## NaLi3Cl4 (Pm-3m)
DFT (LDA) results
elastic Debye temperature: 432.2 K

## WZ aluminum arsenide, neutral arsenic self-interstitial, 48-atom cell, As-rich
PBE+D3 results
remark: doubtful: it includes the strain energy of another functional's geometry
formation energy: 2.7 eV

## cinnabar cadmium telluride
DFT-PBE results
theoretical gap between filled and empty levels: 0.190 eV
theoretical widest gap near the Fermi level: 0.248 eV
experimental value: CdTe (phase not stated): band gap = 1.44 eV (298 K, one of two phases listed, phase not identified)

## Ba₂PCl (R3̄m), (112̄0) face, 9.2 Å film
DFT-r2SCAN results
electron affinity: 1.5 eV

## rock-salt YbSe (Fm-3m)
DFT-PBE results
volume: 26 Å³ per atom
experimental value: volume = 26.09 Å³/atom (diffraction)

## BST50 (BaSrTi₂O₆) (Cm)
DFT-PBE results
theoretical band gap: 2.0 eV
experimental value: BaSrTi2O6 (alloy, Pm-3m): band gap = 3.46 eV (film, optical absorption edge)

## InGaN₂ (P3m1), neutral gallium self-interstitial, 48-atom cell, from the pure elements
MACE-MPA-0 (machine-learned potential) results
formation energy: 3.7 eV

## HfPtSi (Pnma), (010) surface, 3.9 Å film
DFT-PBEsol results
work function: 4.5 eV

## Mg₅ZnO₆ (Cmmm)
DFT (LDA) results
remark: doubtful: it includes the strain energy of another functional's geometry
formation energy: -2.9 eV per atom

## TaN, (11-20) film, about 7 Å thick
RPBE results
work function: 4.3 eV

## Sn3SeTe2 (P-3m1), (10-10) surface, 7.6 Å film
DFT (LDA) results
theoretical smallest direct gap: 0.526 eV

## InGa3Al2N6 (P3m1), C substituting for N (next to 3 Ga and 1 In), 1 in 18
DFT-PBEsol results
lattice constant a: 3.201 Å
lattice constant c: 15.89 Å
mean distance from the doped site to its 4 nearest neighbours: 2.005 Å
change in volume per atom: 0.264 %

## GeSe2 (Fdd2), (010) surface, 21.3 Å film
PBE0@PBE results
theoretical band gap: 3.1 eV
experimental value: bulk GeSe2 (amorphous): optical gap = 2.24 eV (298 K, approximate)

## sodium sulfide (Na₂S) (Pnma), (010) face, 6.5 Å film
DFT-PBEsol results
remark: doubtful: it includes the strain energy of another functional's geometry
surface energy: 0.5 J/m²

## RuIr (P-6m2), (11-20) surface, 6.8 Å film
DFT-PBEsol results
density of states within about 0.2 eV of the Fermi level: 1.399 states/eV per atom

## Ge₂SeTe (Cm), (010) face, 10.1 Å film
DFT-PBEsol results
surface energy: 0.4 J/m²

## face-centered cubic barium
DFT-PBEsol results
volume: 58 Å³ per atom
experimental value: Ba (Im-3m): volume = 62.50 Å³/atom (5 K, diffraction)

## Sb2Te3, neutral Sb-on-Te antisite (3-fold site) in a sheet, under -2% of biaxial strain in its plane, 45-atom cell
RPBE results
work function: 4.8 eV

## GaAl₂PAs₂ (P3m1), neutral arsenic-site vacancy (next to 3 Al and 1 Ga), 24-atom cell
DFT-PBE results
remark: doubtful: the moment doesn't fit the electron count, so bands are partly filled on this k-mesh
net spin moment of the cell: 0.880 μB
largest spin moment on one atom: 0.051 μB

## LaB₄C₂ (Amm2)
DFT-r2SCAN results
remark: doubtful
density of states within about 0.4 eV of the Fermi level: 0.198 states/eV per atom

## Sn₂SSeTe₂ (P3m1), iodine replacing tellurium (site 2 of 2), 1 in 8
r²SCAN+rVV10 results
remark: doubtful: it includes the strain energy of another functional's geometry
substitution energy: -0.8 eV

## theta-alumina, (110) face, 8.6 Å film
DFT-PBE results
ionization energy: 6.4 eV

## CuAuSn, (001)-cut slab, about 13 Å thick ({001} on the underlying tetragonal axes), with Pb for the outermost Sn
PW91 results
remark: doubtful
density of states within about 0.2 eV of the Fermi level: 0.408 states/eV per atom

## SnSiO₄ (Fmmm)
DFT-PBEsol results
formation energy: -2.0 eV per atom